Na3Ag(CO3)2 in C2/m by r2SCAN meta-GGA -> volume per atom 11.7 Å³/atom
Y4Bi3Sb in P2/c by r2SCAN+rVV10 -> volume per atom 30.7 Å³/atom
La6GeSb2Se3 in C2/m by r2SCAN+rVV10 -> volume per atom 30.9 Å³/atom
Cr2(SO4)3 in P21/c by r2SCAN+U -> volume per atom 11.8 Å³/atom [measured: Cr2(SO4)3 (R-3): volume 12.30 Å³/atom (diffraction)]
NaMnPuCl6 in P-31c by r2SCAN+U+rVV10 -> volume per atom 26.0 Å³/atom
CoRh2Pt9 in P4/mmm by r2SCAN meta-GGA -> volume per atom 14.8 Å³/atom
ScZrCo2Al in Imm2 by r2SCAN meta-GGA -> volume per atom 16.0 Å³/atom
ZnNiGe2O6 in P2_1/c by r2SCAN+U -> volume per atom 11.3 Å³/atom